Computed values

* C14 Be₂Fe: PBEsol magnetic moment per atom 0.6 Bohr magnetons per atom [measured: saturation moment per atom = 0.65 μB (magnetization)]
* (110)-oriented MnCuZn₂ surface (P4/mmm), film 3.8 angstroms in thickness: LDA magnetic moment per atom 0.9 Bohr magnetons per atom
* (101̄0)-oriented AgTiGe surface (P6̄2m), film 11.7 angstroms in thickness: PBE magnetic moment per atom 0.1 Bohr magnetons per atom
* Fe₃Sn (Fm3̄m): LDA magnetic moment per atom 1.5 Bohr magnetons per atom [measured: Fe3Sn (P63/mmc): net moment = 1.7 μB/atom (at 2 K, by SQUID magnetometry, on a single crystal)]
* RuCo₅ (P2/m): PBE magnetic moment per atom 1.5 Bohr magnetons per atom
* Ni₄SiGeO₈ (F4̄3m): HSE06 (remark: doubtful) magnetic moment per atom 0.6 Bohr magnetons per atom
* (100)-oriented Fe₂Ni₃ surface (C2/m), film 3.6 angstroms in thickness: LDA magnetic moment per atom 1.6 Bohr magnetons per atom
* (001)-oriented MnS₂ surface (Pa3̄), film 10.9 angstroms in thickness: r2SCAN magnetic moment per atom 0.7 Bohr magnetons per atom
* (112̄0)-oriented NiAs-type CrTe surface, film 8.2 angstroms in thickness: RPBE magnetic moment per atom 2.0 Bohr magnetons per atom
* CrO₂, thin film exposing the (001) face, thickness: approx. 7 Å: r2SCAN magnetic moment per atom 0.7 Bohr magnetons per atom
* Co₂PtNi₉ (P3̄m1): PW91 magnetic moment per atom 0.8 Bohr magnetons per atom
* GdPtBi (F-43m): r2SCAN magnetic moment per atom 2.3 Bohr magnetons per atom [measured: saturation moment per atom = 2.167 μB (single crystal, in a saturating field, 1.4 K, high-field magnetisation)]
* (110)-oriented ordered MnGa₀.₅Al₀.₅ surface (Pmmm), film 10.9 angstroms in thickness: r2SCAN magnetic moment per atom 1.5 Bohr magnetons per atom
* FeNiB (Fmmm): PBEsol magnetic moment per atom 0.6 Bohr magnetons per atom
* MnOF (Pnma): PBE+U magnetic moment per atom 1.3 Bohr magnetons per atom
* (100)-oriented TiVO₄ surface (Cmmm), film 6.4 angstroms in thickness: PBEsol magnetic moment per atom 0.2 Bohr magnetons per atom
* Mn₂CoIrSi₂ (Pmc2₁): r²SCAN+rVV10 magnetic moment per atom 1.2 Bohr magnetons per atom
* CrSe₂, atomically thin sheet: LDA magnetic moment per atom 0.7 Bohr magnetons per atom
* (100)-oriented KCoMnAs₂ surface (I4̄m2), film 3.8 angstroms in thickness: PW91 magnetic moment per atom 0.9 Bohr magnetons per atom
* (110)-oriented CrAu₄ surface (I4/m), film 9.2 angstroms in thickness: PBE magnetic moment per atom 0.8 Bohr magnetons per atom
* (101̄0)-oriented Co₂Cu surface (P3̄m1), film 10.7 angstroms in thickness: PBE magnetic moment per atom 1.1 Bohr magnetons per atom
* RhCoAl₂ (P4/mmm): PBE magnetic moment per atom 0.1 Bohr magnetons per atom
* KEuAu₂Al₂ (Cm): PBE magnetic moment per atom 1.2 Bohr magnetons per atom
* PrAg₂Si₂ (I4/mmm): r2SCAN magnetic moment per atom 0.5 Bohr magnetons per atom
* (101)-oriented CuAl2-type Fe₂B surface, film 6.4 angstroms in thickness: PBE magnetic moment per atom 1.5 Bohr magnetons per atom
* V2PAsS6 (Cm): LDA magnetic moment per atom 0.4 Bohr magnetons per atom
* CdCl2-type CoCl₂, atomically thin sheet, thickness of 4 layers: rVV10 magnetic moment per atom 1.0 Bohr magnetons per atom
* PrH₃O₃ (P6₃/m): r2SCAN magnetic moment per atom 0.3 Bohr magnetons per atom
* IrCo (R-3m), (11-20) surface, 4.0 Å film: PBE (remark: not the ground state) magnetic moment per atom 0.9 Bohr magnetons per atom
* Fe₅CoRhPd₃ (P4mm): PBE magnetic moment per atom 1.8 Bohr magnetons per atom
* (110)-oriented L10 NiFe surface (P4/mmm), film 10.5 angstroms in thickness: PBEsol magnetic moment per atom 1.7 Bohr magnetons per atom
* CuNi3 (Pm-3m), (111) surface, 10.1 Å film: PBEsol magnetic moment per atom 0.4 Bohr magnetons per atom